DFT results

Crystal & Symmetry & System & Functional & Remark & Result & experiment \\
\hline
tetragonal BeZnSn2As4 & #82 & - & PET-OMat-S+D3(BJ) (machine-learned potential) & - & lowest optical phonon frequency at Γ (imaginary shown as negative) 63.98 cm-1; lattice thermal conductivity (κxx + κyy + κzz)/3 at room temperature 15.45 W/mK; κph(300 K) perpendicular to the c axis 16.12 W/mK; phonon thermal conductivity along the c-axis at room temperature 14.11 W/mK; κl,avg (300 K, no isotope scattering) 16.13 W/mK & - \\
TiPtSi & F-43m & +1% biaxial strain in the (001) plane, other dimensions held & PET-MAD-S 1.6 (machine-learned potential) & - & ΔE vs. the undeformed cell 4.019 meV atom⁻¹; average in-plane stress (tensile positive) 3.808 GPa & - \\
monoclinic TiMo2Zr6N3 & #12 & - & r²SCAN & - & volume 17 Å³ per atom & - \\
VRu5 & Cmmm & - & GGA-PBEsol & - & calculated Eg 0.0 eV & - \\
trigonal VWP2 & #164 & - & GGA-PBEsol & - & lowest optical phonon frequency at Γ (imaginary shown as negative) 204.4 cm-1; phonon-limited basal-plane resistivity at room temperature 23.74 μΩ-cm; phonon-limited resistivity along the c axis at room temperature 12.58 μΩ-cm; λep 0.287; electronic mean free path ℓ at room temperature 7.362 nm & - \\
orthorhombic SiO2 & #20 & under +2.4% shear between [100] and [010] & r²SCAN & - & low-frequency dielectric constant 4 & unstrained SiO2 (amorphous, vitreous silica): static permittivity 3.8 (293 K) \\
tetragonal V8Pd & #139 & - & AM05 & - & density of electronic states g(E) within roughly 0.2 eV on either side of the Fermi level 1.049 states/eV per atom & - \\
cubic Cr3Rh & #221 & - & HSE & - & calculated Eg 0.0 eV & Cr3Rh (A15, Pm-3n): band gap 0 eV (a metal, no gap) \\
hexagonal NbAu2 & #191 & - & r²SCAN & without LO-TO splitting & highest Γ-point phonon frequency 171 cm-1 & - \\
cubic MgSiO3 & #221 & - & rigid-ion Morse (force field) & - & volume 9 Å³ per atom & MgSiO3 (Pbca): volume 10.42 Å³/atom (diffraction) \\
ZnGeSe3 & R-3 & - & HSE & - & crystallographic density Dx 5.160 g cm⁻³; ⟨dNN⟩ 2.423 Å; lattice parameter a 6.442 Å; c lattice constant 20.14 Å; mean distance d_avg of the 3 nearest atoms from the Se site 2.499 Å & - \\
MgHf3As4 & Pm-3m & - & HSE & - & volume 20 Å³ per atom & - \\